First-principles data

## AuZn<sub>5</sub> intermetallic (Cmmm, No. 65)
AM05 results
formation enthalpy: -0.1 eV/atom

## strontium plumbate (SrPbO<sub>3</sub>) (R-3c, No. 167)
AM05 results
calculated bandgap energy: 0.6 eV
expt.: SrPbO3 (Pnma): band gap 1.76 eV (optical)

## Mg<sub>3</sub>Y<sub>4</sub>Sn intermetallic (R-3m, No. 166)
SCAN results
electronic density of states near the Fermi level (within about 0.2 eV): 0.706 states/eV per atom

## HfCr<sub>4</sub>Al<sub>3</sub> intermetallic (P4/mmm, No. 123)
r²SCAN results
electronic density of states near the Fermi level (within about 0.2 eV): 0.410 states/eV per atom
DOS spin polarization near E<sub>F</sub>: -64.84 %
Hill-averaged shear modulus G<sub>H</sub>: 94.88 GPa
VRH Young's modulus: 227.7 GPa
C<sub>11</sub>: 211.7 GPa
C<sub>12</sub>: 74.23 GPa

## CdAl2SnO6 (P-3m1)
PBEsol+D3 results
calculated bandgap energy: 0.0 eV

## Zn3InAlSe6 (R3)
PBEsol results
extinction coefficient k at 193 nm: 2.333

## Cd<sub>6</sub>S<sub>2</sub>Se<sub>5</sub>Zn (R3m, No. 160), (0001) biaxial strain, ε = -1.2%
PBEsol results
mean atomic volume: 26 Å³ per atom

## RuCo2AgCu4 (R-3m)
SevenNet-0 (machine-learned potential) results
C<sub>11</sub>: 221.2 GPa
C<sub>12</sub>: 135.8 GPa
C<sub>13</sub>: 110.9 GPa
C<sub>33</sub>: 201.7 GPa
C<sub>44</sub>: 16.21 GPa

## Ca<sub>8</sub>Pd<sub>5</sub>AuZn<sub>2</sub> intermetallic (Fmm2, No. 42), Fmm2-type order, 50% pairs of dissimilar atoms
HSE06 results
remark: doubtful: it includes the strain energy of another functional's geometry
energy per atom referenced to the Fmm2-ordered phase with 33% unlike pairs: 14.32 meV per atom

## aluminum tetraoxycarbide (Al<sub>4</sub>CO<sub>4</sub>) (Cmc2<sub>1</sub>, No. 36), [001] axis strained uniaxially by +1%
r²SCAN results
mean atomic volume: 12 Å³ per atom
expt.: unstrained Al4CO4 (Cmc21): volume 12.46 Å³/atom (diffraction)

## Sr2LaTaO6 (R-3)
AM05 results
mean atomic volume: 15 Å³ per atom

## Sb4SeSTe4 (Pm)
r2SCAN+rVV10 results
remark: doubtful: it includes the strain energy of another functional's geometry
formation enthalpy: -0.2 eV/atom

## ScPdSn (P-62m), +1% uniaxial strain along [0001]
v2-sregTM results
electronic density of states near the Fermi level (within about 0.2 eV): 0.356 states/eV per atom

## Pb<sub>4</sub>STe<sub>3</sub> (R-3m, No. 166), (0001) biaxial strain, ε = +1.5%
PET-MAD-S 1.6 (machine-learned potential) results
mean atomic volume: 33 Å³ per atom

## Co2PtCu4 (Imm2)
SevenNet-l3i5 (machine-learned potential) results
lowest ω<sub>opt</sub>(Γ) (< 0 if imaginary): 51.52 1/cm

## cadmium tin sulfide (Cd<sub>2</sub>Sn<sub>5</sub>S<sub>7</sub>) (R3m, No. 160)
PBEsol results
calculated minimum direct band gap: 0.813 eV